First-principles data

Formula, Space group, Case, Functional, Remark, Result, measured
rhombohedral GeAs2S2Te2, R3m, -, rev-vdW-DF2, -, mean atomic volume 23.8 Å³ per atom, -
defect chalcopyrite Ga2HgS4, I-4, "biaxially strained by +1.5% in the (001) plane, cell otherwise fixed", PBEsol, -, lowest zone-center optical phonon frequency (negative if imaginary) 55.87 cm^-1; one-third of the trace of the high-frequency dielectric tensor 6.833; long-wavelength refractive index n∞ averaged over polarisation directions 2.614, "unstrained Ga2HgS4 (I-4): refractive index = 2.589 (at 632.8 nm, in the basal plane, 298 K)"
tetragonal ordered Ge0.25Si0.75, P-4m2, -3% isotropic strain within the (100) plane, PBE, without LO-TO splitting, maximum zone-center phonon frequency (no LO-TO splitting) 505 cm^-1, "Ge0.25Si0.75 (diamond-type random alloy, Fd-3m): highest zone-centre phonon = 502 cm⁻¹ (film, 300 K, Raman scattering)"
cubic SnNiSe, P213, "biaxially strained by -3% in the (111) plane, cell otherwise fixed", PBE, doubtful, energy difference ΔE with respect to the unstrained lattice 24.39 meV atom⁻¹, -
Al6Sb5As, Pm, -, RPBE, -, me* 0.15 mₑ, -
monoclinic NbTaO5, P21/m, uniaxial strain ε = -2.4% along [010], PBE, -, longest O–neighbour distance in the first coordination sphere 2.193 Å; average transverse strain 0.468 %, -
orthorhombic Al4WTi, Amm2, -, PET-OMAD-S (machine-learned potential), -, mean atomic volume 15.3 Å³ per atom, -
tetragonal Ni2PtCo9, P4/mmm, +1.5% isotropic strain within the (001) plane, LDA, -, D(E) averaged from about 0.4 eV below to about 0.4 eV above EF 1.206 states/eV per atom; spin polarisation of the electronic states near the Fermi level -54.99 %; largest on-site spin moment 1.669 μ_B, -
TiNiSi, F-43m, +0.8% uniaxial strain along [111], GW (G₀W₀@PBE), -, computed VBM–CBM gap 1.09 eV, -
hexagonal AlI3O9, P63, lattice parameters set to GaI3O9 values, PBE, -, mean nearest-neighbour distance 1.841 Å; Al-site bond length averaged over the 6 nearest neighbours 1.939 Å, -
cubic BiTl2Rb, Fm-3m, lattice parameters set to KTl2Bi values, PBEsol, -, D(E) averaged from about 0.2 eV below to about 0.2 eV above EF 0.221 states/eV per atom; mean carrier speed at the Fermi energy 7.044 10⁵ m/s, -
wurtzite CdS, P63mc, -, AM05, -, elastic stiffness c33 85.71 GPa; elastic stiffness c44 14.48 GPa; VRH Poisson's ratio 0.365; longitudinal wave velocity of the polycrystalline aggregate 4.079 km s⁻¹; transverse sound velocity vt of the polycrystalline aggregate 1.882 km s⁻¹; ΘD (elastic) 215.0 K, "C33 = 91.8 GPa (wurtzite), C44 = 14.9 GPa, Poisson's ratio = 0.38 (hexagonal, polycrystal, 293 K), longitudinal speed of sound = 4.5 km/s (single crystal, 300 K, piezoelectrically active mode), transverse speed of sound = 1800 m/s (hexagonal, point group 6mm, single crystal, shear mode), Debye temperature = 215 K (wurtzite, calorimetric, low-temperature limit)"
trigonal Ga4Te2SeS, P3m1, -, PBE+D3(BJ), doubtful, density ρ 5.057 g/cm³, -
Pb2ZrNbO6, P4/mmm, -, SevenNet-0 (machine-learned potential), -, mean atomic volume 14.4 Å³ per atom, -
hexagonal Sn2Mo, P6222, -, PBE, -, mean atomic volume 19.9 Å³ per atom, -
B2 NiAl, Pm-3m, at 4 GPa, MEAM (force field), -, mean atomic volume 11.6 Å³ per atom, NiAl (Pm-3m) at ambient pressure: volume = 11.96 Å³/atom (diffraction)
trigonal ZnSiN2, P3m1, -, GW (G₀W₀@PBE), -, computed VBM–CBM gap 1.97 eV, -
monoclinic NbAlO4, -, -, PBEsol, -, cell length a 12.16 Å; lattice parameter b 3.769 Å; c 6.474 Å; density ρ 4.322 g/cm³; mean nearest-neighbour distance 1.863 Å; cell angle beta (conventional cell) 107.8 degrees, "a = 12.156, b = 3.735, c = 6.489 Å (X-ray powder diffraction, on the paper's own axes)"
TiSiO4, Cmmm, -, SCAN, -, computed direct band gap 1.520 eV, -
monoclinic Sn2Ga2Pd3, Cm, lattice parameters set to Ni3Ga2Sn2 values, PBE, -, D(E) averaged from about 0.2 eV below to about 0.2 eV above EF 0.376 states/eV per atom, -
monoclinic ordered Mg0.5Zn0.5O, Pm, -, SevenNet-0 (machine-learned potential), -, E_f -2.04 eV per atom, -
orthorhombic TiSi, Cmmm, uniaxial strain ε = -2% along [001], LDA, -, mean atomic volume 13.7 Å³ per atom, -
SrLaAlO4, I4mm, -, PET-OMat-S (machine-learned potential), -, lowest zone-center optical phonon frequency (negative if imaginary) 112.9 cm^-1, -
cubic ordered Al0.75In0.25P, P-43m, uniaxial strain ε = +0.5% along [001], mBJ, -, computed VBM–CBM gap 2.45 eV, -
monoclinic ordered Hf0.5Ti0.5O2, C2/m, -, PBE, -, E_f -3.22 eV per atom, "HfTiO4 (orthorhombic alpha-PbO2 type, disordered, Pbcn): formation enthalpy = -2034 kJ/mol (powder, 298 K, oxide-melt solution calorimetry with tabulated oxide enthalpies)"
Al3Se2S, -, 2D slab, HSE06@PBE, -, computed VBM–CBM gap 2.76 eV, -
α-LiAlO2, R-3m, +1% biaxial strain in the (0001) plane, PET-OMat-S (machine-learned potential), -, energy difference ΔE with respect to the unstrained lattice 2.432 meV atom⁻¹; avg. in-plane stress (+ = tension) 4.617 GPa, -
rhombohedral LaNaS2, R-3m, -, PBEsol, -, density ρ 3.786 g/cm³; mean nearest-neighbour distance 2.891 Å; cell length a 4.185 Å; c 19.61 Å; La-site bond length averaged over the 6 nearest neighbours 2.864 Å, -
hexagonal VMg14Na, P-6m2, +1.6% isotropic strain within the (0001) plane, MACE-MPA-0 (machine-learned potential), -, mean atomic volume 23.4 Å³ per atom, -
FeGeSSe, Pmc21, -, PBEsol, not the ground state, E_f -0.05 eV per atom, -
monoclinic CuAgO2, C2/m, -1% isotropic strain within the (001) plane, PBE, doubtful, cell length a 6.489 Å, "CuAgO2 (C2/m): a = 6.076, b = 2.809, c = 5.873 Å (neutron powder diffraction, on the paper's own axes)"
rhombohedral InSc3YN5, R3m, +3.6% isotropic strain within the (0001) plane, SevenNet-0 (machine-learned potential), -, mean atomic volume 12.9 Å³ per atom, -